rVV10 run on MgGe2ZrO5 in P3m1 finished: cell volume per atom = 15.4 Å³/atom
PET-OMat-S (machine-learned potential) run on ZnCa4O5 in I4/mmm finished: cell volume per atom = 13.5 Å³/atom
DFT (PBE) run on CrN in I4/mmm finished: cell volume per atom = 8.8 Å³/atom; vs expt.: CrN (Fm-3m): volume 8.92 Å³/atom (diffraction)
DFT (PBEsol) run on SnTi2Ba3O9 in Cmm2, -1.2% [010] uniaxial strain finished: cell volume per atom = 13.1 Å³/atom
SevenNet-l3i5 (machine-learned potential) run on HfCaO2S in P4/mmm finished: cell volume per atom = 17.2 Å³/atom
rev-vdW-DF2 run on Ag2ReCl6 in R-3 finished: cell volume per atom = 22.8 Å³/atom; vs expt.: volume 23.19 Å³/atom (293 K, diffraction)
r2SCAN meta-GGA run on Zn2ScTe3F in P-6m2 finished: cell volume per atom = 21.3 Å³/atom
r2SCAN+rVV10 run on MoSi in P213 finished: cell volume per atom = 14.3 Å³/atom
DFT (PBEsol) run on Ti2VHfO8 in Cmmm, -0.8% [100] uniaxial strain finished: cell volume per atom = 10.6 Å³/atom
rev-vdW-DF2 run on GaB5N6 in P-62m finished: cell volume per atom = 9.6 Å³/atom
MACE-MPA-0 (machine-learned potential) run on GeSiO4 in I-4 finished: cell volume per atom = 16.3 Å³/atom
PET-MAD-S 1.6+D3(BJ) (machine-learned potential) run on stannite SnZnCu2Se4, -1.6% [100] uniaxial strain finished: cell volume per atom = 22.7 Å³/atom; vs expt.: unstrained SnZnCu2Se4 (I-42m): volume 22.93 Å³/atom (diffraction)
Tersoff (force field) run on GeSi5 in C2/m, biaxial ε∥ = +2.4%, (100) plane finished: cell volume per atom = 21.1 Å³/atom
PW91 run on B2 MgAu in Pm-3m finished: cell volume per atom = 17.8 Å³/atom; vs expt.: volume 17.31 Å³/atom (diffraction)
PBE+D3(BJ) run on Mo2Ta2S5Se3 in Pm finished: cell volume per atom = 19.0 Å³/atom
DFT (PBEsol) run on TiSi2O6 in C222 finished: cell volume per atom = 15.7 Å³/atom
DFT (PBE) run on TiHfPb2O6 in P4/mmm, at a pressure of 5 GPa finished: cell volume per atom = 13.1 Å³/atom
PBE+D3(BJ) run on Re2S3Se in P-6m2 finished: cell volume per atom = 17.4 Å³/atom
DFT-LDA run on As3SbSe3Te3 in Pm finished: cell volume per atom = 25.4 Å³/atom
DFT (PBE) run on Al4GaP3As2 in Imm2, biaxial ε∥ = +1%, (001) plane finished: cell volume per atom = 22.1 Å³/atom
DFT (PBE) run on Cr2Nb2CN in P4mm, +1.5% [100] uniaxial strain finished: cell volume per atom = 11.5 Å³/atom
PET-OMAD-S (machine-learned potential) run on Ti6BSi2 in P-62m, biaxial ε∥ = +2%, (0001) plane finished: cell volume per atom = 14.6 Å³/atom; vs expt.: unstrained Ti6BSi2 (P-62m): volume 14.86 Å³/atom (diffraction)
PBE+U run on V4B6O15 in R3 finished: cell volume per atom = 11.7 Å³/atom
PBE+D3(BJ) run on beta-InSe, at a pressure of 2 GPa finished: cell volume per atom = 27.6 Å³/atom